Calculated properties

HSEsol run on body-centered tetragonal NbO2 in No. 88 finished: orientation-averaged shear modulus G = 101 GPa, isotropic Young's modulus = 269 GPa, isotropic transverse contraction ratio = 0.328, C11 = 460 GPa, C12 = 106 GPa, C13 = 194 GPa; vs expt.: shear modulus 97.19 GPa (tetragonal, 296 K, Hill average from single-crystal constants, ultrasonic pulse), Poisson's ratio 0.319 (tetragonal, 296 K, Hill average from single-crystal constants, ultrasonic pulse), C11 433 GPa (single crystal, 293 K), C12 93 GPa (single crystal, 293 K), C13 171 GPa (single crystal, 293 K)
B3LYP run on zinc-blende AlAs (remark: of the electrons alone, at long wavelengths) finished: refr. index = 2.85, linear birefringence = 0.000; vs expt.: refractive index 2.95 (at 850 nm)
revTPSS run on NaCrSi2O6 in C2/c finished: C33 = 271 GPa, C44 = 65.6 GPa, C66 = 96.3 GPa
hybrid DFT (HSE06) run on C15 ZrFe2 in No. 227 finished: mean atomic volume = 15.8 Å^3/atom; vs expt.: volume 14.83 Å³/atom (diffraction)
HSEsol run on tetragonal SrMoO4 (remark: without LO-TO splitting) finished: highest Γ-point phonon frequency = 943 1/cm; vs expt.: highest zone-centre phonon 886 cm⁻¹ (powder, FT-Raman)
r²SCANh run on In4Te3 in Pnnm finished: calculated smallest valence-to-conduction band separation at the same k-point = 0.80 eV; vs expt.: band gap 0.46 eV
LAK run on alpha-BiB3O6 finished: length of lattice vector a = 7.113 Å, b lattice parameter = 5.095 Å, length of lattice vector c = 6.583 Å, β = 105.66 deg; vs expt.: a = 7.12, b = 4.995, c = 6.508 Å (four-circle X-ray diffraction, on the paper's own axes)
DFT (r2SCAN) run on GaCl3 in C2/m finished: mean atomic volume = 31.1 Å^3/atom; vs expt.: volume 29.31 Å³/atom (diffraction)
HSE06+D3 run on B4 Re1 in No. 194 finished: length of lattice vector a = 2.885 Å, length of lattice vector c = 10.713 Å; vs expt.: a = 2.93, c = 10.815 Å (hexagonal, puckered boron layers linked by B2 dumbbells, 300 K, synchrotron powder XRD)
B3LYP run on Li1 O8 V3 in No. 11 finished: maximum Gamma-point phonon wavenumber with the LO-TO correction = 1090 1/cm
DFT (PBE) run on Eu1 O4 W1 in No. 88 finished: net magnetization = 1.17 μB/atom
r²SCAN0 run on CdI2-type MnI2 finished: mean atomic volume = 35.9 Å^3/atom
r²SCAN+D3 run on Cs1 Gd1 Te3 Zn1 in No. 63 finished: spin moment at the Gd site = 7.02 Bohr magnetons
MS2 run on skutterudite CoAs3 in No. 204 finished: orientation-averaged shear modulus G = 98.6 GPa, isotropic Young's modulus = 233 GPa, isotropic transverse contraction ratio = 0.182, C11 = 271 GPa, C12 = 48.0 GPa, C13 = 48.0 GPa
PET-OMat (a learned potential that was trained on PBE), at its own relaxed structure and not DFT's run on 1T-ZrS2 in No. 164 finished: mean atomic volume = 25.4 Å^3/atom
PET-OMat, harmonic, on a structure that the potential relaxed and DFT didn't run on Bi1 I1 Te1 in No. 156 (remark: without LO-TO splitting) finished: highest Γ-point phonon frequency = 149 1/cm; vs expt.: highest zone-centre phonon 150 cm⁻¹ (trigonal layered ambient-pressure phase, single crystal, polarised Raman spectroscopy)
revTPSS run on SrIn2O4 in Pnma finished: mean atomic volume = 13.4 Å^3/atom; vs expt.: volume 13.10 Å³/atom (diffraction)
r²SCAN0 run on In6 S7 in No. 11 finished: length of lattice vector a = 9.127 Å, b lattice parameter = 3.888 Å, length of lattice vector c = 17.358 Å, β = 101.91 deg; vs expt.: a = 9.09, b = 3.887 Å (crystal structure determination, on the paper's own axes)
DFT (PBE) run on NdIr2 in Fd-3m finished: enthalpy of formation = -0.70 eV/atom; vs expt.: formation enthalpy -203 kJ/mol (give or take 0.016, by direct synthesis calorimetry)
DFT (PBE) run on CdI2-type FeI2 finished: length of lattice vector a = 4.022 Å, length of lattice vector c = 7.588 Å; vs expt.: a = 4.04, c = 6.74 Å (CdI2 type)
SCAN run on 1T-SnSe2 in No. 164 finished: mean atomic volume = 27.3 Å^3/atom; vs expt.: volume 25.73 Å³/atom (diffraction)
revPBE run on rock-salt LaTe in Fm-3m finished: orientation-averaged shear modulus G = 20.4 GPa, isotropic Young's modulus = 54.2 GPa, isotropic transverse contraction ratio = 0.325, C11 = 129 GPa, C12 = 13.2 GPa, C13 = 13.2 GPa
optB86b-vdW run on In4 P6 S18 in No. 14 finished: enthalpy of formation = -0.40 eV/atom
LAK run on Ga3 Ge2 O10 Pr3 S3 in No. 190 finished: length of lattice vector a = 10.194 Å, length of lattice vector c = 7.484 Å